Formation energy, by material and method

### LaSb2 (Cmce)
| source | value | notes |
|---|---|---|
| r2SCAN+rVV10 | -1.044 eV/atom | calculated |
| r2SCAN | -1.035 eV/atom | calculated |
| PET-OMat-S (machine-learned potential) | -0.876 eV/atom | calculated |
| PBEsol | -0.896 eV/atom | calculated |
| PBE | -0.881 eV/atom | calculated |
| measured | -276 kJ/mol, or -0.954 eV/atom | formation enthalpy, 300 K, direct-reaction isoperibol calorimetry |

### YbPO4 (I41/amd)
| source | value | notes |
|---|---|---|
| PBEsol | -2.815 eV/atom | calculated |
| PBE | -2.698 eV/atom | calculated |
| r2SCAN | -3.079 eV/atom | calculated |
| vdW-DF2 | -2.866 eV/atom | calculated |
| LDA | -3.1 eV/atom | calculated |
| measured | -1937 kJ/mol, or -3.346 eV/atom | formation enthalpy, powder, 298 K, oxide-melt drop solution calorimetry |

### D022 VPt3 (I4/mmm)
| source | value | notes |
|---|---|---|
| HSE06 | -0.619 eV/atom | calculated |
| LDA | -0.475 eV/atom | calculated |
| r2SCAN | -0.519 eV/atom | calculated |
| PBEsol | -0.474 eV/atom | calculated |
| PBE | -0.463 eV/atom | calculated |
| measured | -110 kJ/mol, or -0.284 eV/atom | formation enthalpy, direct synthesis calorimetry at 1473 K |

### Na2S5 (Pnma)
| source | value | notes |
|---|---|---|
| r2SCAN | -0.61 eV/atom | calculated |
| r2SCAN+rVV10 | -0.616 eV/atom | calculated |
| HSE06 | -0.51 eV/atom | calculated |
| measured | -410 kJ/mol, or -0.61 eV/atom | formation enthalpy, 298.15 K |

### Nd2Zr2O7 (Fd-3m)
| source | value | notes |
|---|---|---|
| PBEsol | -3.539 eV/atom | calculated |
| r2SCAN | -3.748 eV/atom | calculated |
| LDA | -3.778 eV/atom | calculated |
| PBE | -3.423 eV/atom | calculated |
| HSE06 | -3.599 eV/atom | calculated |
| measured | -967.24 kcal/mol, or -3.8131 eV/atom | formation enthalpy, 298 K |
| measured | -4122 kJ/mol, or -3.8835 eV/atom | formation enthalpy, 298 K |

### Pb3V2O8 (P21/c)
| source | value | notes |
|---|---|---|
| r2SCAN+rVV10 | -2.107 eV/atom | calculated |
| r2SCAN | -2.076 eV/atom | calculated |
| HSE06 | -1.915 eV/atom | calculated |
| measured | -567.7 kcal/mol, or -1.894 eV/atom | formation enthalpy, powder, 298.15 K, from the elements, solution calorimetry |
| measured | -2374 kJ/mol, or -1.893 eV/atom | formation enthalpy, 298 K |

### Tl2Te3 (C2/c)
| source | value | notes |
|---|---|---|
| HSEsol | -0.196 eV/atom | calculated |
| r2SCAN+rVV10 | -0.224 eV/atom | calculated |
| vdW-DF-cx | -0.172 eV/atom | calculated |
| HSE06 | -0.222 eV/atom | calculated |
| r2SCAN | -0.234 eV/atom | calculated |
| measured | -90.2 kJ/mol, or -0.187 eV per atom | formation enthalpy, at 298 K, by electromotive force measurements |

### Ta5Ga3 (I4/mcm)
| source | value | notes |
|---|---|---|
| PBE | -0.25 eV/atom | calculated |
| PBEsol | -0.295 eV/atom | calculated |
| PET-MAD-S 1.6 (machine-learned potential) | -0.321 eV/atom | calculated |
| r2SCAN | -0.325 eV/atom | calculated |
| PET-OMat-S (machine-learned potential) | -0.252 eV/atom | calculated |
| measured | -226.4 kJ/mol, or -0.2933 eV/atom | formation enthalpy, powder, direct synthesis calorimetry at 1373 K |